First-principles data

[GGA-PBE] MnFeC2O6 (space group R-3), +3% biaxial strain in the (0001) plane: volume = 10.5 Å³ per atom
[GGA-PBEsol] CaMgOS (space group #8) (remark: doubtful: the cells may differ in a second way, such as a distortion that only some of them made, so their differences needn't come from the stated change): volume = 18.4 Å³ per atom
[GGA-PBE] Pd5SiSn (space group R3m): volume = 16.8 Å³ per atom
[GGA-PBEsol] yttrium zirconate pyrochlore, (001) in-plane biaxial strain of -0.8%: volume = 12.8 Å³ per atom
[DFT-LDA] Rh (space group Fd-3m) (remark: doubtful): volume = 14.1 Å³ per atom; vs measured: Rh (Fm-3m): volume 13.75 Å³/atom (diffraction)
[GGA-PBE] NaLuO2 (space group #141), (001) in-plane biaxial strain of +0.75%: volume = 13.0 Å³ per atom
[DFT-LDA] ordered CoNiSi0.5Ge1.5 (space group #6): volume = 12.2 Å³ per atom
[GGA-PBE] ordered Mg0.5Zn0.5SiN2 (space group #7), (001) in-plane biaxial strain of -1%: volume = 10.6 Å³ per atom
[PBEsol+U] WTiO4 (space group #119), (001) in-plane biaxial strain of +1%: volume = 11.2 Å³ per atom
[PW91] rock salt cadmium(II) selenide: volume = 23.4 Å³ per atom; vs measured: CdSe (P63mc): volume 28.05 Å³/atom (diffraction)
[GGA-PBE] gamma′-TaCo3, pressure: 1.5 GPa: volume = 12.0 Å³ per atom; vs measured: TaCo3 (Pm-3m) at ambient pressure: volume 12.36 Å³/atom (diffraction)
[GGA-PBE] half-Heusler LuNiBi: volume = 22.2 Å³ per atom
[GGA-PBEsol] ordered Cd0.25Hg0.25Zn0.5S (space group #1), ordered Cm structure with 46% unlike-atom pairs: volume = 22.1 Å³ per atom
[MACE-MPA-0 (machine-learned potential)] CuPt-ordered InGaAs2 (space group R3m), -2% biaxial strain in the (0001) plane: volume = 26.1 Å³ per atom
[GGA-PBE] GaAs (gallium monoarsenide): volume = 23.7 Å³ per atom; vs measured: volume 22.59 Å³/atom (diffraction)
[GFN1-xTB (tight binding)] Ni2Si (space group Fm-3m): volume = 14.1 Å³ per atom; vs measured: Ni2Si (P63/mmc): volume 10.22 Å³/atom (diffraction)
[GGA-PBEsol] TiNb2N3 (space group #12), (001) in-plane biaxial strain of +1.5%: volume = 10.3 Å³ per atom
[GGA-PBE] BaZrSn2O7 (space group #74): volume = 14.1 Å³ per atom
[DFT-LDA] Ni (space group I4/mmm): volume = 9.9 Å³ per atom; vs measured: Ni (Fm-3m): volume 10.94 Å³/atom (293 K, diffraction)
[r²SCAN] SnSiO4 (space group Pc), -2% biaxial strain in the (001) plane: volume = 15.2 Å³ per atom
[GGA-PBEsol] Zn4NSbBr2 (space group #119): volume = 19.1 Å³ per atom
[r²SCAN] TaNbWC3 (space group #156), -1.5% axial strain in the [0001] direction: volume = 10.9 Å³ per atom
[SevenNet-l3i5 (machine-learned potential)] MnS2 (manganese disulphide) (space group #58), (001) in-plane biaxial strain of +4.5%: volume = 14.7 Å³ per atom; vs measured: unstrained MnS2 (Pa-3): volume 18.76 Å³/atom (diffraction)
[GGA-PBEsol] MoIr (space group P-3m1): volume = 14.8 Å³ per atom; vs measured: MoIr (Pmma): volume 14.64 Å³/atom (diffraction)
[DFT-LDA] ferroelectric lithium metatantalate (space group #161): volume = 10.2 Å³ per atom; vs measured: volume 10.57 Å³/atom (293 K, diffraction)
[AM05] TaNbC2 (space group P4/mmm): volume = 10.9 Å³ per atom
[GGA-PBE] alpha-ZrSi (space group Pnma), +0.75% biaxial strain in the (010) plane: volume = 17.9 Å³ per atom; vs measured: unstrained ZrSi (Pnma): volume 17.41 Å³/atom (diffraction)
[GGA-PBEsol] Ce2SnPbO6 (space group #146), (0001) in-plane biaxial strain of +3%: volume = 17.0 Å³ per atom
[CHGNet 0.3.0 (machine-learned potential)] ordered Sn0.5Ge0.5O2 (space group #65), +0.5% axial strain in the [100] direction: volume = 11.2 Å³ per atom
[PBE+D3(BJ)] SbVSe4 (space group #187), spin-unpolarized: volume = 21.9 Å³ per atom
[GGA-PBEsol] ordered InP0.2As0.8 (space group #160): volume = 27.7 Å³ per atom
[GGA-PBE] MnCuAg2 (space group #123) (remark: not the ground state): volume = 15.8 Å³ per atom